Calculated properties

At the r²SCAN level, K2HgZn2GeTe6 (C2/c) shows a shear elastic modulus of 9 GPa and a Young's modulus E of 23 GPa.
At the r2SCAN+U level, the Sr3LaAgMn2O9(10-10) surface (P321) shows a surface energy of 1.34 J/m².
At the r²SCAN level, ScHf2Ir2PtSb3 (P3m1) shows a calculated E_gap of 1.18 eV.
At the r2SCAN+rVV10 level, C17H50Br (P1) (remark: the magnetic order is undecided) shows a net magnetization of 0.01 μ_B/atom.
At the r2SCAN+rVV10 level, ordered Sn0.4Ge0.6Te0.6Se0.2S0.2 (R3m) shows an average volume per atom of 26.8 Å³ per atom.
At the r2SCAN+rVV10 level, CdTe2 (Pa-3) (temperature: 300) shows a largest principal value of the r2SCAN BTE lattice thermal conductivity tensor at 300 K of 0.79 W/mK, a κL (avg., isotopically pure, 300 K, r2SCAN-BTE) of 0.79 W/mK, a r2SCAN BTE 4ph share of heat-carrying phonon scattering at T = 300 K of 13.0 %, a Λ at κ_cum/κL = 0.5 (r2SCAN phonon BTE, 300 K) of 16.8 nm, a r2SCAN-BTE κl ∥ a at 300 K of 0.79 W/mK and a b-axis κl at T = 300 K obtained by solving the BTE with the r²SCAN functional of 0.79 W/mK.
At the LDA level, Lu2AgSi3 (Imm2) shows a formation energy per atom of -0.59 eV/atom.
According to r²SCAN, the FeNi2(0 0 1) surface (P4/mmm) has a surface energy of 2.54 J/m².
At the r²SCAN level, the Sc6N7(01-14) surface (P-3m1) shows a surface energy of 1.21 J/m².
At the r²SCAN level, BaGa4O7 (C2/c) shows a r2SCAN-BTE κl ∥ a at 300 K of 3.99 W/mK, a b-axis κl at T = 300 K obtained by solving the BTE with the r²SCAN functional of 3.70 W/mK, a lattice thermal conductivity along the c axis at 300 K (BTE, r2SCAN) of 6.09 W/mK, a Λ at κ_cum/κL = 0.5 (r2SCAN phonon BTE, 300 K) of 54.9 nm, a κL (avg., isotopically pure, 300 K, r2SCAN-BTE) of 4.64 W/mK and a r2SCAN BTE 4ph share of heat-carrying phonon scattering at T = 300 K of 12.3 %.
According to full matrix elements in PBEsol, on HSE06's bands, A-Nd2O3 (carriers: electrons) has an electron mobility μe (full matrix elements) of 31 cm²/Vs.
According to r2SCAN+rVV10, Sn5PoTe4 (R3m) has a density of 6.74 g/cm^3, a formation energy ΔEcp relative to the most competing phases of 0 meV/atom and a cohesive energy of the solid of 3.23 eV/atom.
According to GGA-PBEsol, La2Nb12W3O37 (C2/m) (wavelength: 633, thickness: 10) has a CIELAB a* of 23, a b* value of 21, a CIELAB chroma C*ab of 32, a flat-surface absorptance averaged over the solar spectrum of 59 %, a T_vis (daylight, 10 nm thick film) of 84 % and a spectral bandwidth of optical hyperbolicity of 0.00 eV.
According to HSE, BiCuOSe (P4/nmm) has a B (HSE06) of 86 GPa, a shear modulus (HSE06) of 37 GPa and a modulus of elasticity (HSE06) of 97 GPa. Experimentally, BiCuOSe (P4/nmm) has a bulk modulus of 83 GPa (powder, synchrotron XRD in diamond anvil cell) and a Young's modulus of 78.8 GPa (polycrystal, 298 K, ultrasonic pulse echo).
According to r²SCAN, the YTiTaO6(1 3 1) surface (P21/c) has a surface energy of 1.21 J/m².
At the HSE level, HfSnO4 (Pmmm) shows a calculated smallest valence-to-conduction band separation at the same k-point of 3.80 eV.
At the r2SCAN+rVV10 level, TlPF6 (C2/c) shows a net magnetization of 0.00 μ_B/atom.
According to anisotropic Eliashberg theory in PBEsol, BaRu2B2 (I4/mmm) has a superconducting transition temperature from anisotropic Eliashberg theory of 5.1 K.
At the r²SCAN level, InGa18AlN20 (Pmm2) shows an average volume per atom of 11.5 Å³ per atom.
At the r²SCAN level, MnFeGe2 (P21) shows a calculated E_gap of 0.00 eV.
At the r²SCAN level, CuTiON (R3m) shows an average volume per atom of 11.4 Å³ per atom.
According to Boltzmann equation in PET-MAD, on a structure that the potential relaxed and DFT didn't, BaPtO3 (P63cm) (temperature: 300) has a directionally averaged lattice contribution to the thermal conductivity at 300 K (MLFF + BTE) of 10.21 W/mK, a largest principal value of the lattice thermal conductivity tensor at 300 K (machine learning interatomic potential, phonon BTE) of 26.11 W/mK, a smallest eigenvalue of κ_lat (ML potential, phonon BTE, T = 300 K) of 2.26 W/mK, a ratio of largest to smallest principal lattice thermal conductivity at 300 K from the phonon Boltzmann equation with a machine-learnt potential of 11.57, an average lattice thermal conductivity without isotope scattering at 300 K from the Boltzmann transport equation with a machine-learned interatomic potential of 10.55 W/mK and an average phonon broadening relative to mode frequency at 300 K from the BTE with a machine-learning force field of 1.13 %.
According to optB86b-vdW, Pt4Zn3Ga (Pmmm) has a density of 15.05 g/cm^3, a formation energy ΔEcp relative to the most competing phases of 21 meV/atom and a N(EF) of 0.22 per eV per atom.
According to r2SCAN+rVV10, KGaTe2 (I4/mcm) has a bulk modulus B0 of 23 GPa.